{"formula": "Nb-Ni compound NbNi2", "sg": "Cmcm, No. 63", "case": "(1 1 0) face, thickness t = 7.7 Å", "xc": "vdW-DF3-opt1", "electronic density of states near the Fermi level (within about 0.2 eV) [states/eV per atom]": 0.694}
{"formula": "Ag-In compound AgIn4", "sg": "I4/mmm, No. 139", "case": "neutral vacant Ag site (VAg), supercell of 25 atoms", "xc": "r²SCAN", "remark": "doubtful", "electronic density of states near the Fermi level (within about 0.4 eV) [states/eV per atom]": 0.386}
{"formula": "Zr-Pt-Al-Ga compound Zr3Pt3Al2Ga", "sg": "Amm2, No. 38", "xc": "PBEsol", "formation energy from the elements [eV atom⁻¹]": -1.04}
{"formula": "chromium hafnium zirconium nitride (Cr2HfZrN4)", "sg": "R3m, No. 160", "case": "W atom occupying a Cr lattice site (WCr) (site 1 of 2), 1 in every 8 substituted", "xc": "r²SCAN", "electronic density of states near the Fermi level (within about 0.4 eV) [states/eV per atom]": 0.290, "spin polarisation near the Fermi level [%]": 8.39, "total magnetization of the cell [μB]": 17.29, "largest single-site spin moment (m_max) [μB]": 2.517}
{"formula": "sodium yttrium silver selenide (NaY2AgSe4)", "sg": "P2/m, No. 10", "case": "Cd atom occupying an Ag lattice site (CdAg), 1 in every 4 substituted", "xc": "HSE06", "calculated widest band gap in the vicinity of the Fermi level [eV]": 2.056, "calculated HOMO-LUMO energy gap ΔEHL [eV]": 0.000}
{"formula": "La-Ir-Pd-Sn compound La3IrPd2Sn3", "sg": "P-62m, No. 189", "case": "(10-10) face, thickness t = 13.1 Å", "xc": "r²SCAN", "electronic density of states near the Fermi level (within about 0.2 eV) [states/eV per atom]": 0.418}
{"formula": "Bi3AsS6", "sg": "Cmc21, No. 36", "case": "Se atom occupying a S lattice site (SeS) (next to 1 As and 3 Bi), 1 in every 24 substituted", "xc": "MACE-MPA-0+D3(BJ) (machine-learned potential)", "energy of substitution [eV]": 0.10}
{"formula": "Sc2Co3RhSn2", "sg": "Fmmm", "xc": "MACE-MPA-0 (machine-learned potential)", "formation energy from the elements [eV atom⁻¹]": -0.42}
{"formula": "Hf-Ni-Zn-In compound Hf2Ni4ZnIn", "case": "thin film exposing the (10-10) face, ≈7 Å thick, Ni → Pd substitution at the outermost Ni sites", "xc": "HSE06", "electronic density of states near the Fermi level (within about 0.2 eV) [states/eV per atom]": 0.380}
{"formula": "beta1-Cu3Al", "case": "Ir atom occupying an Al lattice site (IrAl), 1 in every 8 substituted", "xc": "r2SCAN+rVV10", "electronic density of states near the Fermi level (within about 0.4 eV) [states/eV per atom]": 0.272}
{"formula": "alpha-Zn3V2O8", "case": "As atom occupying an O lattice site (As_O) (4-fold site), 1 in every 16 substituted", "xc": "HISS", "remark": "doubtful", "calculated widest band gap in the vicinity of the Fermi level [eV]": 1.180, "experimental value": "undoped Zn3V2O8 (Cmce): band gap = 2.96 eV (powder, UV-vis absorption edge with integrating sphere)"}
{"formula": "Pd-Cu compound PdCu3", "case": "thin film exposing the (100) face, ≈7 Å thick, Cu → Zn substitution at the outermost Cu sites", "xc": "PBEsol", "average nearest-neighbor distance [Å]": 2.541, "vertical height h between the lowest and highest atoms [Å]": 5.691, "nearest-neighbour distance from a substitution site to the rest of the slab [Å]": 2.525}
{"formula": "Ti-Ta-Nb-Mo compound TiTaNbMo6", "sg": "Fmm2, No. 42", "case": "(0 1 0) face, thickness t = 13.3 Å", "xc": "HSE06", "remark": "doubtful: it includes the strain energy of another functional's geometry", "E_surf [J/m^2]": 3.17}
{"formula": "CsKTeSe", "sg": "P3m1", "xc": "SCAN", "CBM effective mass [m_0]": 0.36}
{"formula": "yttrium rhodium germanide (Y2Rh3Ge)", "sg": "R-3m, No. 166", "case": "Ga atom occupying a Ge lattice site (GaGe), 1 in every 4 substituted", "xc": "HSE06", "electronic density of states near the Fermi level (within about 0.4 eV) [states/eV per atom]": 0.401}
{"formula": "NbMnRuIr", "sg": "F-43m", "case": "(110) surface, 8.7 Å film", "xc": "r²SCAN", "electronic density of states near the Fermi level (within about 0.2 eV) [states/eV per atom]": 0.728, "spin polarisation near the Fermi level [%]": 7.82, "largest single-site spin moment (m_max) [μB]": 4.230}
{"formula": "Zn4InGaMg2", "sg": "P-1", "xc": "r²SCAN", "electronic density of states near the Fermi level (within about 0.4 eV) [states/eV per atom]": 0.306, "formation energy referenced to the C2/m phases of Zn2GaMg and Zn2InMg [meV/atom]": 4.673}
{"formula": "CaPtAl", "case": "(10-10) film, about 12 Å thick (on the ordered crystal's own axes)", "xc": "N12", "remark": "doubtful", "electronic density of states near the Fermi level (within about 0.2 eV) [states/eV per atom]": 0.489}
{"formula": "Co-Ni-Cu-Al compound CoNi2Cu2Al5", "sg": "P4mm, No. 99", "xc": "LDA", "remark": "doubtful", "spin polarisation near the Fermi level [%]": -3.58}
{"formula": "Sr-Au-Ga-Bi compound Sr2Au3Ga4Bi", "sg": "C222, No. 21", "case": "Zn atom occupying an Au lattice site (ZnAu) (5-fold site), 1 in every 9 substituted", "xc": "HSE06", "electronic density of states near the Fermi level (within about 0.4 eV) [states/eV per atom]": 0.308}
{"formula": "Ni-Cu-Al compound Ni2CuAl", "sg": "I4/mmm, No. 139", "case": "(1 0 0) face, thickness t = 3.7 Å", "xc": "MACE-MPA-0 (machine-learned potential)", "E_surf [J/m^2]": 1.89}
{"formula": "LiCrGe2O6(0 0 1)", "sg": "C2/c, No. 15", "case": "thickness t = 10.2 Å", "xc": "PBEsol+U", "largest single-site spin moment (m_max) [μB]": 2.976}
{"formula": "Ti-Al compound TiAl12", "sg": "Im-3, No. 204", "case": "(0 0 1) face, thickness t = 3.8 Å", "xc": "HSE06", "calculated Eg [eV]": 0.00}
{"formula": "gallium aluminum nitride (GaAl2N3)", "sg": "C2/m, No. 12", "case": "(1 0 0) face, thickness t = 6.2 Å", "xc": "r²SCAN", "electron affinity χ [eV]": 2.72}
{"formula": "Sr-Cu-Sn compound SrCu2Sn", "sg": "R-3m, No. 166", "case": "(11-20) face, thickness t = 4.4 Å", "xc": "PBEsol", "remark": "doubtful: the gap is so narrow that the bands may be crossed or inverted", "calculated lowest direct band-gap energy E_dir [eV]": 0.048}
{"formula": "Ta-Nb-W-Mo compound TaNbW4Mo2", "sg": "P-4m2, No. 115", "case": "Zr atom occupying a W lattice site (ZrW) (site 1 of 3), with 6.25% zirconium", "xc": "HSE06", "electronic density of states near the Fermi level (within about 0.4 eV) [states/eV per atom]": 0.397}
{"formula": "W2MoGe2Si4", "sg": "Fmm2, No. 42", "xc": "r²SCAN", "lattice parameter along the a axis [Å]": 4.600, "lattice parameter b [Å]": 7.932, "c [Å]": 13.78, "density [g/cc]": 9.526, "average nearest-neighbor distance [Å]": 2.600, "average nearest-neighbor distance around Mo (CN = 10) [Å]": 2.641}
{"formula": "magnesium zinc oxide (Mg4Zn3O7)", "sg": "R3, No. 146", "case": "neutral vacant Zn site (VZn), supercell of 28 atoms", "xc": "HSE06", "calculated widest band gap in the vicinity of the Fermi level [eV]": 3.915, "calculated HOMO-LUMO energy gap ΔEHL [eV]": 0.260, "total magnetization of the cell [μB]": 2, "largest single-site spin moment (m_max) [μB]": 0.390}
{"formula": "barium gold nitride (Ba8AuN2)", "sg": "C2/m, No. 12", "xc": "r²SCAN", "remark": "doubtful", "formation energy from the elements [eV atom⁻¹]": -0.45}
{"formula": "CsScGeBr6(11-20)", "sg": "P312, No. 149", "case": "thickness t = 7.0 Å", "xc": "HSE06", "calculated Eg [eV]": 4.28}
{"formula": "zinc bismuth oxide (ZnBi2O4)", "sg": "C2/m, No. 12", "case": "(0 1 0) face, thickness t = 5.1 Å", "xc": "HSE12s+SOC", "remark": "doubtful: it includes the strain energy of another functional's geometry", "E_surf [J/m^2]": 0.64}
{"formula": "zirconium titanium nickel silicide (ZrTiNi2Si2)", "sg": "Amm2, No. 38", "xc": "optPBE-vdW", "cell volume per atom [Å³ per atom]": 15.1}